Computed values

hcp Y in P63/mmc; PET-OMat-S (machine-learned potential); volume: 32.9 Å³/atom; vs experiment: volume = 33.79 Å³/atom (diffraction)
hcp Mg in P63/mmc; PET-OMAD-S (machine-learned potential); volume: 22.4 Å³/atom; vs experiment: volume = 23.79 Å³/atom (diffraction)
α-Zr in P63/mmc, at 6 GPa; EAM (force field); volume: 22.2 Å³/atom; vs experiment: Zr (P63/mmc) at ambient pressure: volume = 23.28 Å³/atom (diffraction)
hexagonal Na3P, +1% isotropic strain within the (0001) plane; PBEsol+D3(BJ); volume: 21.9 Å³/atom; vs experiment: unstrained Na3P (P63/mmc): volume = 23.32 Å³/atom (165 K, diffraction)
2H-SnS2 in P-3m1, at 1 GPa; PET-MAD-S 1.6+D3(BJ) (machine-learned potential); volume: 22.2 Å³/atom
wurtzite ZnS in P63mc, -3% isotropic strain within the (11-20) plane; PET-OMat-S+D3(BJ) (machine-learned potential); volume: 18.9 Å³/atom; vs experiment: unstrained ZnS (P63mc): volume = 19.81 Å³/atom (diffraction)
rock salt MgSe, under uniaxial strain of +1.5% in the [110] direction; PET-MAD-S 1.6 (machine-learned potential); volume: 20.7 Å³/atom
GaAlN2 in R-3m; PBEsol; volume: 8.9 Å³/atom
SrHgO2 in R-3m, -0.75% isotropic strain within the (0001) plane; LDA; volume: 18.5 Å³/atom; vs experiment: unstrained SrHgO2 (P3221): volume = 20.14 Å³/atom (diffraction)
zinc-blende ZnSe in F-43m, -2.4% biaxial strain in the (001) plane; SevenNet-0 (machine-learned potential); volume: 23.2 Å³/atom; vs experiment: unstrained ZnSe (F-43m): volume = 22.76 Å³/atom (diffraction)
MoWC2 in Pmm2, 1:1 superlattice; PBEsol; volume: 10.2 Å³/atom
Be2AlRh3 in P-3m1; LDA; volume: 11.2 Å³/atom
NaNCO in R3m, at 8 GPa; r2SCAN; volume: 11.5 Å³/atom; vs experiment: NaNCO (R3m) at ambient pressure: volume = 13.93 Å³/atom (diffraction)
GaBNP in P3m1; optB88-vdW; volume: 12.2 Å³/atom
zinc-blende CdS in F-43m; PBE; volume: 26.5 Å³/atom; vs experiment: volume = 24.81 Å³/atom (diffraction)
α-Sn in Fd-3m, at 6 GPa; GFN1-xTB (tight binding); volume: 31.6 Å³/atom; vs experiment: Sn (Fd-3m) at ambient pressure: volume = 34.19 Å³/atom (diffraction)
InBNSb in R3m; PBEsol; volume: 17.1 Å³/atom
hcp Hf in P63/mmc, at 1.5 GPa; LDA; volume: 20.6 Å³/atom; vs experiment: Hf (P63/mmc) at ambient pressure: volume = 22.35 Å³/atom (diffraction)
BN in F-43m; PET-OMAD-S (machine-learned potential); volume: 5.9 Å³/atom; vs experiment: volume = 5.91 Å³/atom (diffraction)
TiAg2Al in P4mm; PET-OMAD-S (machine-learned potential); volume: 16.1 Å³/atom
O3-LiCoO2, -3% isotropic strain within the (10-10) plane; PBEsol; volume: 7.6 Å³/atom; vs experiment: unstrained LiCoO2 (R-3m): volume = 8.04 Å³/atom (298 K, diffraction)
B2 LuAu in Pm-3m, -1.5% isotropic strain within the (001) plane; r2SCAN; volume: 21.3 Å³/atom; vs experiment: unstrained LuAu (Pm-3m): volume = 21.35 Å³/atom (diffraction)
TaVC in P3m1; PET-MAD-S 1.6 (machine-learned potential); volume: 12.4 Å³/atom
CdZnS2 in P-4m2; PBE; volume: 22.9 Å³/atom
K2PdBr4 in P4/mmm; LDA; volume: 29.9 Å³/atom; vs experiment: volume = 33.79 Å³/atom (diffraction)
GaBNAs in P-6m2; PBE+D3(BJ); volume: 15.7 Å³/atom
antifluorite Li2Se; PBEsol; volume: 17.5 Å³/atom; vs experiment: volume = 18.05 Å³/atom (diffraction)
ScInN2 in P-4m2, under uniaxial strain of +1.2% in the [001] direction; PBEsol; volume: 14.8 Å³/atom
ScGaN2 in R-3m, at 4 GPa; PET-OMat-S (machine-learned potential); volume: 10.5 Å³/atom
HfZrN2 in R3m; rVV10; volume: 15.3 Å³/atom
rock salt CsF in Fm-3m, at 3 GPa; PET-OMAD-S (machine-learned potential); volume: 23.9 Å³/atom; vs experiment: CsF (Fm-3m) at ambient pressure: volume = 27.11 Å³/atom (diffraction)
LaGe2 in P6/mmm; PBEsol; volume: 23.2 Å³/atom